Calculated properties

Q: What does r²SCAN+rVV10 give for RbNa₂Bi (Pmmn, no. 59)?
A: The computed band gap is 0.27 eV.

Task: estimate the HSE06 result for Sr₂Ni₄GeSi(10-10) surface (P-3m1, no. 164) (film thickness 10.5 Å).
Answer: computed band gap 0.00 eV

Q: What does HISS give for WMo₂Ru₅ (Fmm2, no. 42)?
A: The computed band gap is 0.00 eV.

Task: estimate the HSE06 result for Y4Ni3RuGa (Cm).
Answer: computed band gap 0.00 eV

Q: What does r²SCANh+SOC give for MgHgZn₂Se₄ (Cm, no. 8)?
A: The computed band gap is 1.70 eV.

Task: estimate the HISS result for La₃Ga₂Ge₄(110) surface (C2/m, no. 12) (film thickness 12.0 Å).
Answer: computed band gap 0.00 eV

Task: estimate the HSE06 result for CuInSeS (P1, no. 1).
Answer: computed band gap 0.41 eV
In experiments on CuInSeS (alloy, I-42d), the band gap is 1.2 eV.

Task: estimate the HSE06 result for the (100) surface of B2NP (P-4m2) (10.1 Å film).
Answer: computed band gap 0.75 eV

Task: estimate the r²SCAN+D3(BJ) result for Hf₃TiS₂Se₄Te₂ (Cm, no. 8).
Answer: computed band gap 0.00 eV

Q: What does r²SCAN+D3(BJ) give for Hf₄TeS₃H₄Br₄ (R3m, no. 160)?
A: The computed band gap is 2.21 eV.

Q: What does HISS give for LiCaAs(001) surface (Pnma, no. 62) (film thickness 11.8 Å)?
A: The computed band gap is 1.42 eV.

Task: estimate the HSE06 result for Zr₅Te₄(101) surface (I4/m, no. 87) (film thickness 10.8 Å).
Answer: computed band gap 0.00 eV

Task: estimate the HISS result for Mo₃S₂Se₄ (Cm, no. 8).
Answer: computed band gap 1.47 eV

Task: estimate the HSE06 result for RbO2 (C2/c).
Answer: computed band gap 0.00 eV

Task: estimate the HISS result for CaSc₂Pt₃(101) surface (P4/mmm, no. 123) (film thickness 12.4 Å).
Answer: computed band gap 0.00 eV

Q: What does r²SCAN give for LaRuFeSi₂(100) surface (I-4m2, no. 119) (film thickness 6.2 Å)?
A: The computed band gap is 0.00 eV.

Q: What does HSE06 give for Ca₄N₂BrI(11-20) surface (R-3m, no. 166) (film thickness 5.6 Å)?
A: The computed band gap is 1.31 eV.

Task: estimate the r²SCAN result for L21 YPd₂Sn.
Answer: computed band gap 0.00 eV
Experiment gives it a band gap of 0 eV (D0_3 (BiF3 type), a metal, no gap).

Task: estimate the HSE06 result for Nb₄W₂Mo₃ (P-3m1, no. 164).
Answer: computed band gap 0.00 eV

Task: estimate the HSE03 result for Cs₅CuSb₂ (R-3m, no. 166).
Answer: computed band gap 1.26 eV

Q: What does mTASK give for KCuH₂ (C2/m, no. 12)?
A: The computed band gap is 3.41 eV.

Q: What does LDA give for CaAuAgIn (F-43m)?
A: The computed band gap is 0.00 eV.

Q: What does r²SCAN give for Ga₂PAs (P2₁/m, no. 11)?
A: The computed band gap is 0.70 eV.
When GaP0.5As0.5 (alloy, F-43m) is measured, the band gap is 2.05 eV.

Task: estimate the HSE06 result for In₄AsSb₃(010) surface (C2/m, no. 12) (film thickness 8.3 Å).
Answer: computed band gap 0.00 eV